{"formula": "SRO", "sg": "I4/mcm", "xc": "RPBE", "DOS within ~0.4 eV of EF [states/eV per atom]": 0.538, "spin polarization around the Fermi energy [%]": -20.99, "maximum site-projected spin moment [Bohr magnetons]": 1.090, "observed": "SrRuO3 (Pnma): ordered moment 1.4 μB (for Ru, neutron powder diffraction)"}
{"formula": "Bi2TaNb3Ge4Sb2", "sg": "I4mm", "xc": "DFT-PBE", "DOS within ~0.4 eV of EF [states/eV per atom]": 0.302}
{"formula": "PtSeTe", "sg": "P3m1", "case": "neutral Pt vacancy, 27-atom cell", "xc": "DFT-PBEsol", "DOS within ~0.4 eV of EF [states/eV per atom]": 0.393}
{"formula": "C5Si7", "sg": "P3m1", "xc": "DFT-PBEsol", "DOS within ~0.4 eV of EF [states/eV per atom]": 0.181}
{"formula": "Ru5Ir", "sg": "R32", "case": "Pt substituting for Ir, 1 in 4", "xc": "DFT-r2SCAN", "DOS within ~0.4 eV of EF [states/eV per atom]": 0.822}
{"formula": "Nb2CuAl", "sg": "Pmmm", "case": "Ga at the Al position (GaAl), biaxial ε∥ = -0.5% on (001) ≡ {100}_tet, 12.5% Ga", "xc": "DFT-PBEsol", "DOS within ~0.4 eV of EF [states/eV per atom]": 0.649}
{"formula": "LaScH4", "sg": "R-3m", "case": "neutral La vacancy (VLa), supercell of 24 atoms", "xc": "DFT (LDA)", "DOS within ~0.4 eV of EF [states/eV per atom]": 0.301}
{"formula": "HfZrW4", "sg": "F-43m", "xc": "DFT-PBE", "DOS within ~0.4 eV of EF [states/eV per atom]": 0.474}
{"formula": "TiMn2B6", "sg": "R-3m", "case": "neutral Mn vacancy (VMn), supercell of 36 atoms", "xc": "DFT-PBE", "DOS within ~0.4 eV of EF [states/eV per atom]": 0.366, "spin polarization around the Fermi energy [%]": 4.64, "net μ_spin per cell [Bohr magnetons]": 12.61, "maximum site-projected spin moment [Bohr magnetons]": 2.139}
{"formula": "TaSiC2", "sg": "P3m1", "case": "As at the C position (AsC) (site 3 of 6), 1 in every 18 substituted", "xc": "DFT-PBE", "DOS within ~0.4 eV of EF [states/eV per atom]": 0.325}
{"formula": "HfTi3N4", "sg": "Pmmm", "xc": "DFT-PBEsol", "DOS within ~0.4 eV of EF [states/eV per atom]": 0.389}
{"formula": "LiMg7", "sg": "P-6m2", "xc": "DFT-PBEsol", "DOS within ~0.4 eV of EF [states/eV per atom]": 0.376}
{"formula": "CoNi3Si8", "sg": "Pmmm", "case": "As at the Si position (AsSi) (next to 2 Co, 2 Ni and 6 Si), As doping level: 12.5%", "xc": "DFT-r2SCAN", "DOS within ~0.4 eV of EF [states/eV per atom]": 0.253}
{"formula": "PtPd2Bi3", "sg": "R-3c", "xc": "AM05", "DOS within ~0.4 eV of EF [states/eV per atom]": 0.505}
{"formula": "WMoB4", "sg": "R3m", "case": "neutral Mo vacancy (VMo), supercell of 24 atoms", "xc": "PW91", "DOS within ~0.4 eV of EF [states/eV per atom]": 0.270}
{"formula": "SnGe2", "sg": "P3m1", "case": "neutral Ge vacancy (next to 4 Ge), 24-atom cell", "xc": "DFT-PBE", "DOS within ~0.4 eV of EF [states/eV per atom]": 0.248}